Crystal & Space group & Case & Functional & Remark & Result & measured \\
\hline
ordered Zr$_{0.75}$Ti$_{0.25}$O$_{2}$ & Cmmm & $\mathrm{Bi_{Zr}}$ (site 1 of 2), 1 of 6 replaced & AM05 & - & calculated largest E$_{g}$ near the Fermi energy 1.279 eV; calculated HOMO-LUMO energy gap ΔE$_{HL}$ 0.000 eV & - \\
sillimanite (Al$_{2}$O$_{5}$Si) & - & $\mathrm{As_{O}}$ (next to 1 Si), 1 of 20 replaced & r²SCAN & - & calculated largest E$_{g}$ near the Fermi energy 2.509 eV; calculated HOMO-LUMO energy gap ΔE$_{HL}$ 0.870 eV & undoped Al2O5Si (Pnma): band gap = 9.1 eV (single crystal, XPS valence edge plus core-level electron energy loss onset) \\
magnesium hexafluorostannate (MgSnF$_{6}$) & R-3 & - & HSE06 & - & calculated largest E$_{g}$ near the Fermi energy 7.697 eV; calculated HOMO-LUMO energy gap ΔE$_{HL}$ 7.697 eV & - \\
barium zinc pyrophosphate (BaZnP$_{2}$O$_{7}$) & P-1 & $\mathrm{Hg_{Zn}}$, 1 of 4 replaced & DD-RSH-CAM & - & calculated largest E$_{g}$ near the Fermi energy 7.800 eV; calculated HOMO-LUMO energy gap ΔE$_{HL}$ 7.800 eV & - \\
Pt$_{4}$S$_{7}$Se$_{3}$Sn & P3m1 & $\mathrm{Bi_{Pt}}$ (site 3 of 4), 1 of 12 replaced & HSE06+D3(BJ) & - & calculated largest E$_{g}$ near the Fermi energy 0.327 eV; calculated HOMO-LUMO energy gap ΔE$_{HL}$ 0.000 eV & - \\
ordered Rb$_{0.5}$Li$_{0.5}$Cl & P4/nmm & $\mathrm{Br_{Cl}}$ (4-fold site), 3.12% Br substitution & GGA-PBEsol & - & calculated largest E$_{g}$ near the Fermi energy 4.652 eV; calculated HOMO-LUMO energy gap ΔE$_{HL}$ 4.652 eV & - \\
titanium dioxide-II & Pbcn & $\mathrm{Na_{Ti}}$, 1 of 8 replaced & PBE0 & doubtful & calculated largest E$_{g}$ near the Fermi energy 2.644 eV & TiO2 (Pbcn): band gap = 3.18 eV (powder, nanostructure, valence-loss EELS and UV-VIS diffuse reflectance) \\
Ga3Al2As3Sb2 & Cm & Se substituting for As (next to 1 Al and 3 Ga), 1 in 9 & r²SCAN & - & calculated largest E$_{g}$ near the Fermi energy 1.017 eV; calculated HOMO-LUMO energy gap ΔE$_{HL}$ 0.000 eV & - \\
HP-bismuth oxide & - & - & DSH & - & calculated largest E$_{g}$ near the Fermi energy 3.084 eV; calculated HOMO-LUMO energy gap ΔE$_{HL}$ 3.084 eV & Bi2O3 (α): band gap = 2.85 eV (indirect) \\
BaSr2Sc2O6 & I4/mmm & - & HISS & - & calculated largest E$_{g}$ near the Fermi energy 3.937 eV; calculated HOMO-LUMO energy gap ΔE$_{HL}$ 3.937 eV & - \\
Cs$_{2}$AgAs & Cmcm, #63 & neutral V$_{\mathrm{Cs}}$, 32 atoms/cell & HSEsol & - & calculated largest E$_{g}$ near the Fermi energy 1.371 eV; net spin magnetization integrated over the cell 1 Bohr magnetons; maximum site-projected spin moment 0.110 Bohr magnetons & - \\
Mo$_{2}$SSe$_{2}$Te & P3m1 & - & MS2 & - & calculated largest E$_{g}$ near the Fermi energy 0.512 eV; calculated HOMO-LUMO energy gap ΔE$_{HL}$ 0.512 eV & - \\